[r2SCAN] defect chalcopyrite CdGa₂S₄ in No. 82: mean atomic volume = 22.8 Å3/atom [experiment: volume 22.37 Å³/atom (diffraction)]
[r2SCAN] YBi₂O₄Br in No. 123: ΔHf = -2.17 eV atom⁻¹
[r2SCAN] Heusler ScCu2Ga in Fm-3m: mean atomic volume = 14.4 Å3/atom [experiment: volume 14.59 Å³/atom (diffraction)]
[r2SCAN] TcCo₂Ga₈ in No. 65 (remark: with most of the surface rearranged): particle elongation (Gibbs–Wulff construction) = 1.06, flatness of the minimum-surface-energy crystal shape = 1.039, Wulff area ratio A_{hkl}/A_total for the dominant form = 18 %, Wulff-shape surface energy Σγ_hkl A_hkl/ΣA_hkl = 1.27 J/m2, nanoparticle formation energy (size 5 nm) = 0.008 eV atom⁻¹, sphericity of the equilibrium crystal shape = 0.95
[r2SCAN] Hg₁₆Cd₁₅ReO₁₆Se₁₆ in No. 1: D_calc = 7.85 g/cm³, ΔE vs. competing phases = 190 meV per atom, cohesive energy (E_coh) = 2.42 eV atom⁻¹, N(EF) = 0.05 per eV per atom
[HSE06] Cu₂ZnIn₂S₅ in No. 20, elements: metals: lowest antisite pair formation energy = 0.28 eV
[G0W0 with the Bethe-Salpeter equation (from r²SCAN)] BaZnP₂O₇ in No. 2: calculated G0W0+BSE optical gap = 7.06 eV, lowest direct excitonic transition energy from G₀W₀ and the Bethe–Salpeter equation = 7.06 eV, calculated binding energy of the exciton associated with the optical gap = 0.89 eV
[RPBE] (112̄0)-oriented LiCu₂Sn surface in No. 194 (remark: on (11−20), nearest to Cu and Li): DFT-RPBE CO₂ dissociation barrier starting from the gas-phase molecule = 0.69 eV, dissociation barrier of adsorbed CO₂ (RPBE) = 0.94 eV, transition-state energy ETS for dissociative adsorption of CO₂ with the RPBE functional = 0.69 eV, RPBE dissociative adsorption energy of CO₂ (adjacent fragments) = 0.10 eV
[r2SCAN] Ba₃SnN in No. 123: mean atomic volume = 34.0 Å3/atom
[r2SCAN] CaAl₃ in No. 194: charge-current spin polarization Pj (majority spin positive) = 0.00 %, minimum plasma frequency over all directions = 4.07 eV, largest principal plasma frequency = 4.48 eV, ρλ product = 16.5 10⁻¹⁶ Ω m², best-axis ρλ product = 15.7 10⁻¹⁶ Ω m², resistivity scaling figure of merit ρ0 × λ (worst axis) = 16.9 10⁻¹⁶ Ω m²
[r²SCAN+rVV10] BiAl(BO₃)₂ in No. 148: total magnetic moment per atom = 0.00 Bohr magnetons per atom
[r²SCAN+rVV10] Co₂FeSe₄ in No. 12: total magnetic moment per atom = 0.00 Bohr magnetons per atom
[the study of a defect (r²SCAN, against HSE06's band edges, with one trapped carrier's self-interaction removed)] Mg3BN3 in P4/mmm, Ag on B's site: formation energy of the defect with the Fermi level at mid-gap, under growth conditions that favour it = 3.41 eV, defect formation energy at mid-gap on the lowest-energy site under the most favorable growth conditions = 3.41 eV
[r²SCAN+D4] kawazulite (Bi₂Te₂Se): D_calc = 7.48 g/cm³, ΔE vs. competing phases = -12 meV per atom [experiment: density 8.08 g/cm³ (kawazulite, calculated from X-ray cell)]
[r2SCAN] V₄₇WN₂₄ in No. 8: B0 = 288 GPa
[DD-RSH-CAM with spin-orbit coupling] PtGeS in No. 29: calculated E_gap = 1.22 eV